Simulation summary

Task: estimate the PBEsol result for GeSi3C4 (space group P3m1, No. 156) ((0001) plane strained biaxially by -0.75%).
Answer: calculated band gap E_g 1.83 eV

Task: estimate the r2SCAN result for barium disulfide (space group C2/c, No. 15) (remark: doubtful).
Answer: m_h* (harmonic average over directions) 1.554 m₀

Task: estimate the PBEsol result for Pb2AlTaO6 (space group Fm-3m, No. 225).
Answer: formation energy from the elements -2.32 eV per atom

Q: What does r2SCAN give for Rb2Cr2Sb2O7 (space group C2/m, No. 12)?
A: The max. atomic spin moment m_s is 2.680 μB.

Q: What does PBEsol give for iron sulfarsenide (space group P21/c, No. 14) (remark: doubtful)?
A: The m_h* (harmonic average over directions) is 0.926 m₀.

Q: What does PBEsol give for La2GaAlO6 (space group P4/mmm, No. 123)?
A: The m_e* is 0.53 m₀.

Task: estimate the LDA result for CsBaI3 (space group Pm-3m, No. 221).
Answer: calculated E_g (direct) 3.329 eV

Q: What does PBEsol give for TaNbP2 (space group Imm2, No. 44) ([010] axis strained uniaxially by +1%)?
A: The min. optical phonon freq. at Γ (imag. as negative) is 159.4 cm-1.

Q: What does r²SCAN+rVV10+SOC give for Cs2Pb2Cl3Br3 (space group P4mm, No. 99) (remark: doubtful: it includes the strain energy of another functional's geometry)?
A: The formation energy from the elements is -1.67 eV per atom.

Q: What does PBEsol+D3(BJ) give for Al4P3As (space group Amm2, No. 38)?
A: The average volume per atom is 20.6 A^3/atom.

Q: What does PBEsol give for Mg3HgSTe3 (space group Pmm2, No. 25) ([100] axis strained uniaxially by +0.5%)?
A: The m_h* (harmonic average over directions) is 0.314 m₀, the E_strain is 0.087 meV atom⁻¹ and the uniaxial stress σ (positive in tension) is 0.179 GPa.

Q: What does rSCAN give for Ge2As2Te5 (space group P-3m1) (+0.8% biaxial strain in the (0001) plane) (remark: doubtful: the gap is so narrow that the bands may be inverted)?
A: The m_e* is 0.06 m₀.

Q: What does optB88-vdW give for sodium arsenide (space group Fm-3m, No. 225) ([110] axis strained uniaxially by -0.5%)?
A: The min. optical phonon freq. at Γ (imag. as negative) is 93.72 cm-1.

Task: estimate the PBE result for Hf2ZrSiO8 (space group Pmm2, No. 25) (remark: doubtful: it includes the strain energy of another functional's geometry).
Answer: formation energy from the elements -2.99 eV per atom

Task: estimate the PBEsol result for MoAg (space group R-3m, No. 166).
Answer: min. optical phonon freq. at Γ (imag. as negative) 95.79 cm-1

Q: What does PBEsol give for Na3WN3 (space group Cc, No. 9) (+1.5% biaxial strain in (010), no Poisson relaxation) (remark: doubtful)?
A: The m_h* (harmonic average over directions) is 3.275 m₀.

Q: What does PBE+U give for CsRbMnHgF6 (space group P42/mmc)?
A: The max. atomic spin moment m_s is 4.685 μB and the configurational energy (F-43m ordering taken as zero) is -0.947 meV atom⁻¹.

Task: estimate the PBEsol result for cuprous sulfide (space group P43212, No. 96) ([110] axis strained uniaxially by +0.5%).
Answer: average volume per atom 14.1 A^3/atom
Experimentally, unstrained Cu2S (P43212) has a volume of 15.02 Å³/atom (diffraction).

Task: estimate the PBE+D4 result for BAlAsBi (space group P3m1, No. 156).
Answer: elastic tensor component C33 182.6 GPa, elastic tensor component C44 34.57 GPa, Poisson's ratio ν_H in the Hill approximation 0.225, polycrystalline longitudinal elastic wave velocity v_l 4.730 km/s, polycrystalline transverse sound velocity 2.816 km/s and θ_D from the mean sound velocity 331.9 K

Q: What does PET-OMat-S (machine-learned potential) give for Tl2Ga2SeTe3 (space group Fmm2, No. 42) ((100) plane strained biaxially by -1%)?
A: The average volume per atom is 31.0 A^3/atom.

Task: estimate the PBE result for lanthanum hexaboride (space group Pm-3m, No. 221) (at the lattice parameters of YB6).
Answer: bulk modulus 203 GPa
As measured, unstrained LaB6 (Pm-3m) has a bulk modulus of 170 GPa (200 K, from elastic constants).

Q: What does r2SCAN give for a sheet of GeSe (-1% biaxial strain in its plane)?
A: The E_strain is 2.275 meV atom⁻¹ and the average in-plane stress (tensile positive) is -0.527 N/m.

Q: What does PBE give for an atomically thin sheet of lead diiodide (in-plane strain: +2%, biaxial)?
A: The min. optical phonon freq. at Γ (imag. as negative) is 48.64 cm-1.

Q: What does PBEsol give for TlAlSb2 (space group P-4m2) (on the lattice of InAlSb2)?
A: The elastic tensor component C44 is 26.96 GPa, the Poisson's ratio ν_H in the Hill approximation is 0.324, the polycrystalline longitudinal elastic wave velocity v_l is 3.507 km/s, the polycrystalline transverse sound velocity is 1.791 km/s and the θ_D from the mean sound velocity is 188.5 K.